DFT results

formula & space group & case & observed & method & remark & result \\
\hline
As1 Ca1 I1 Mg1 & Pmm2 & +1% (001) biaxial strain & - & PBE+D3(BJ) & - & lowest optical phonon at the zone centre (negative if imaginary) 35.22 cm⁻¹ \\
Ge1 Pb1 & F$\bar{4}$3m & - & - & DFT (PBE) & - & bulk modulus 36 GPa \\
Cr1 Mo1 N4 W2 & P$\bar{3}$m1 & ε_[11$\bar{2}$0] = +1.5%, uniaxial & - & WC & doubtful & calculated band gap 0.0 eV \\
MoReS4 & P-6m2 & at 6 GPa & - & optB88-vdW & - & volume 17 Å³ per atom \\
As1 In1 Pt6 & P4/mmm & - & - & DFT (PBE) & - & density of states within about 0.2 eV of the Fermi level 0.687 states/eV per atom \\
Pt4CuAl10 & I4/mmm & -2.4% uniaxial strain along [110] & - & DFT (PBE) & - & density of states within about 0.4 eV of the Fermi level 0.367 states/eV per atom; energy relative to the unstrained cell 2.985 meV/atom; uniaxial stress, positive in tension -2.436 GPa \\
ordered Ga$_{0.75}$Al$_{0.25}$As$_{0.25}$P$_{0.5}$Sb$_{0.25}$ & Pm & - & - & GFN1-xTB (tight binding) & - & volume 24 Å³ per atom \\
Ge2STe & Pm & -1.6% biaxial strain in the (100) plane & - & DFT (PBE) & doubtful & energy relative to the unstrained cell 3.007 meV/atom \\
MoS2 & - & sheet, +2.4% biaxial strain in its plane & - & DFT (PBEsol) & - & ionization energy 5.9 eV \\
wurtzite copper(I) chloride & P6$_3$mc & -0.5% (0001) biaxial strain & unstrained CuCl (F-43m): band gap = 3.4 eV & PW91 & - & calculated band gap 0.9 eV \\
CuSn3O4 & P4mm & +1.6% biaxial strain in the (001) plane & - & r2SCAN+D3(BJ) & - & lattice constant a 3.864 Å; lattice constant c 8.881 Å; density 6.058 g/cm³; mean distance to the nearest neighbour 2.132 Å; shortest distance from Sn to its first shell of neighbours 2.222 Å; longest distance from Sn to its first shell of neighbours 2.248 Å \\
Ca3SbPO8 & R3m & - & - & DFT (PBE) & - & electron effective mass 0.45 electron masses \\
C2 Ge1 Mn6 Pb1 & P4/mmm & - & - & MACE-MPA-0 (machine-learned potential) & - & elastic constant C44 56.12 GPa \\
Al2 Fe1 La1 O6 & I$\bar{4}$2m & - & - & PET-OMat-S (machine-learned potential) & not the ground state & volume 10 Å³ per atom \\
HfCo2 & Fd-3m & - & formation enthalpy = -118.2 kJ/mol (298 K, direct synthesis calorimetry) & r2SCAN meta-GGA & doubtful: it includes the strain energy of another functional's geometry & formation energy -0.3 eV per atom \\
Br3 Cl3 Cs1 K1 Pt1 & R3m & - & - & DFT (PBE) & - & density 3.954 g/cm³; mean distance to the nearest neighbour 2.684 Å; lattice constant a 7.484 Å; lattice constant c 18.52 Å; mean distance from the K site to its 12 nearest neighbours 3.771 Å \\
Al2PAs & R3m & - & - & SevenNet-l3i5 (machine-learned potential) & - & lowest optical phonon at the zone centre (negative if imaginary) 90.13 cm⁻¹ \\
AgIn & P4/mmm & +1% biaxial strain in the (100) plane & - & PET-OMat-S (machine-learned potential) & - & lowest optical phonon at the zone centre (negative if imaginary) 69.38 cm⁻¹ \\
Ga1 Ge2 Sb1 Te5 & P3m1 & - & - & rev-vdW-DF2 & - & lattice constant a 4.195 Å; lattice constant c 16.77 Å; density 6.334 g/cm³; mean distance to the nearest neighbour 2.928 Å; shortest distance from Ga to its first shell of neighbours 2.783 Å; longest distance from Ga to its first shell of neighbours 3.093 Å \\
NaLiLa2Se4 & P4/mmm & - & - & PET-OMAD-S (machine-learned potential) & without LO-TO splitting & highest zone-center phonon 170 cm⁻¹ \\
F5 Fe1 Pb1 Rb1 & Imma & - & - & PBE+U & - & volume 20 Å³ per atom \\
ordered Ba$_{0.5}$Ca$_{0.5}$HfO$_3$ & P4/mmm & - & - & r2SCAN meta-GGA & - & volume 14 Å³ per atom \\
Ni3Sb & P63/mmc & +1% biaxial strain in the (0001) plane & - & DFT (PBEsol) & - & density of states within about 0.2 eV of the Fermi level 0.817 states/eV per atom; energy relative to the unstrained cell 2.248 meV/atom; mean in-plane stress, positive in tension 2.666 GPa \\
Al2 As2 Ga1 P1 & P3m1 & - & - & r2SCAN meta-GGA & - & electron effective mass 0.34 electron masses \\